{"formula": "rhombohedral TiVO₃(101̄4) surface", "sg": "R3c", "xc": "r2SCAN+U", "surface energy σ [J m⁻²]": 1.6}
{"formula": "rhombohedral MgHgTe₂", "sg": "R3m", "xc": "r2SCAN+rVV10", "modulus of rigidity [GPa]": 13, "Young's modulus [GPa]": 35}
{"formula": "Sr2CaNb4O8Te", "sg": "P21/m", "xc": "r²SCAN", "crystallographic density Dx [g cm⁻³]": 5.73, "E_hull (compound itself excluded from the hull) [meV/atom]": 36, "cohesive energy per atom [eV per atom]": 6.29}
{"formula": "orthorhombic Na₂Li₂B₂O₅", "sg": "Cmcm", "xc": "HSE", "computed Eg^dir [eV]": 6.26}
{"formula": "rhombohedral ZnInTeI", "sg": "R3m", "xc": "r2SCAN+rVV10", "formation energy per atom [eV per atom]": -0.4}
{"formula": "CuGaSi2P4", "sg": "I-42m", "xc": "HSE06+D3", "volume [Å³/atom]": 18}
{"formula": "tetragonal Li₂CuTaS₄", "sg": "P4̄2m", "xc": "r²SCAN", "formation energy per atom [eV per atom]": -1.1}
{"formula": "tetragonal Pt₄HgZn₃(001) surface", "sg": "P4/mmm", "xc": "r²SCAN", "surface energy σ [J m⁻²]": 1.1}
{"formula": "KMg2Bi2", "sg": "I4/mmm", "xc": "r2SCAN+rVV10", "volume [Å³/atom]": 32}
{"formula": "orthorhombic NbNiIr", "sg": "Pnma", "xc": "r²SCAN", "crystallographic density Dx [g cm⁻³]": 13.27, "E_hull (compound itself excluded from the hull) [meV/atom]": 58, "cohesive energy per atom [eV per atom]": 6.50, "DOS at the Fermi level [per eV per atom]": 0.67}
{"formula": "orthorhombic SiC", "sg": "Pnnm", "xc": "HSE", "computed Eg [eV]": 3.2, "measured": "SiC (6H): band gap = 3.0 eV (approximate value)"}
{"formula": "tetragonal Sc₄Pd", "sg": "I4/mmm", "xc": "r2SCAN+rVV10", "K0 [GPa]": 72}
{"formula": "orthorhombic Lu₂GaSi", "sg": "Amm2", "xc": "r²SCAN", "formation energy per atom [eV per atom]": -0.8}
{"formula": "tetragonal BaAu₂Bi₂", "sg": "I4/mmm", "xc": "r2SCAN+rVV10", "K0 [GPa]": 64}
{"formula": "monoclinic BeSi₂O₅", "sg": "P2/c", "xc": "r²SCAN", "modulus of rigidity [GPa]": 59, "Young's modulus [GPa]": 142}
{"formula": "cubic PtC(110) surface", "sg": "Fm3̄m", "xc": "r²SCAN", "surface energy σ [J m⁻²]": 0.1}
{"formula": "orthorhombic Bi₂GeO₅", "sg": "Cmc2₁", "xc": "HSE06 with spin-orbit coupling", "HSE06 band gap including spin-orbit coupling [eV]": 3.48, "VBM spin splitting (HSE06) [meV]": 0.000, "HSE06 k-linear spin-splitting coefficient at the VBM [eV Å]": 0.09, "HSE06 Rashba fraction of the VBM spin texture [%]": 69, "HSE06 share of the spin texture along one axis near the VBM [%]": 96, "overall proportion of VBM spin polarization along one axis from HSE06 [%]": 96, "measured": "Bi2GeO5 (orthorhombic, Cmc21): optical gap = 3.35 eV (powder, nanostructure, from absorption edge near 370 nm, nanosheet microflowers, UV-vis diffuse reflectance)"}
{"formula": "rhombohedral Te₃Se₃(213̄1) surface", "sg": "R3", "xc": "r2SCAN+rVV10", "surface energy σ [J m⁻²]": 0.3}
{"formula": "D019 Co₃Pt(0001) surface", "xc": "r²SCAN", "work function [eV]": 4.9}
{"formula": "InTe-II", "case": "spin-orbit: if heavy", "xc": "Eliashberg theory (on r2SCAN's linear response, with PBEsol's spin-orbit correction)", "r2SCAN superconducting transition temperature from isotropic Eliashberg theory including any spin-orbit correction [K]": 3.3, "superconducting transition temperature from anisotropic Eliashberg theory in r2SCAN, including any correction for spin-orbit coupling [K]": 3.3, "electron-phonon coupling parameter λel-ph": 0.78, "logarithmically averaged phonon energy ħω_log [meV]": 8.2, "Sommerfeld coefficient γ (r2SCAN, SOC-corrected where applicable) [mJ/(mol K²)]": 3.71, "clean-limit λL (r2SCAN, SOC-corrected where applicable) [nm]": 40, "measured": "electron–phonon coupling constant = 0.63 (cubic rocksalt, by McMillan's formula, specific heat with McMillan formula)"}
{"formula": "orthorhombic Be₂Ge₃O₈", "sg": "Pmn2₁", "case": "temperature: 300", "xc": "Boltzmann equation in the hybrid HSE06", "direction-averaged lattice thermal conductivity κ_lat at 300 K from the HSE06 phonon BTE [W/(m K)]": 30.43, "LTC in the most thermally resistive direction at 300 K from the phonon Boltzmann equation at the HSE06 level [W/(m K)]": 15.50, "max/min LTC anisotropy at 300 K (DFT-HSE06 + BTE)": 3.09, "average phonon linewidth as a percentage of frequency at 300 K from a BTE calculation at the HSE06 level [%]": 0.80, "relative weight of the Wigner coherence term in κ_lat at 300 K (BTE with the HSE06 hybrid functional) [%]": 2.00}
{"formula": "orthorhombic HgCdP₄", "sg": "C222₁", "xc": "r2SCAN+rVV10", "volume [Å³/atom]": 22}
{"formula": "tetragonal TiTa₅Re₄(111) surface", "sg": "P4/mmm", "xc": "r²SCAN", "surface energy σ [J m⁻²]": 3.3}
{"formula": "orthorhombic LuCuO₃", "sg": "Ama2", "xc": "r2SCAN+U", "modulus of rigidity [GPa]": 68, "Young's modulus [GPa]": 178}
{"formula": "monoclinic HgAuGaTe₂I₂", "sg": "P2₁", "xc": "r2SCAN+rVV10", "computed Eg^dir [eV]": 1.70}
{"formula": "rhombohedral AgTe₄", "sg": "R3̄m", "xc": "r2SCAN, from the Fermi surface", "average plasma frequency (r2SCAN) [eV]": 6.45}
{"formula": "rhombohedral W₄Se₅S₃", "sg": "R3m", "xc": "r2SCAN, of the electrons alone, at long wavelengths", "refractive index anisotropy (Δn)": 1.296, "index of refraction": 3.374}
{"formula": "tetragonal Mo₂O", "sg": "I4₁/amd", "xc": "r²SCAN", "formation energy per atom [eV per atom]": -0.5}
{"formula": "CaNiCo2O6", "sg": "Pnma", "case": "(100) surface", "xc": "r2SCAN+rVV10", "surface energy σ [J m⁻²]": 1.4}
{"formula": "hexagonal ErInO₃", "xc": "r²SCAN", "remark": "4f moments left out", "net magnetization [μ_B/atom]": 0.0}
{"formula": "orthorhombic SrIn₂S₄", "sg": "Fddd", "xc": "Meep, on r2SCAN with the gap of HSE06", "wire grid polarizer contrast ratio at 193 nm [dB]": 36.1, "TM transmittance of the wire-grid polarizer at 193 nm [%]": 22}
{"formula": "chalcopyrite MgSiN₂", "sg": "I4̄2d", "xc": "TASK", "computed TASK lowest direct band gap minus fundamental band gap [eV]": 0.22}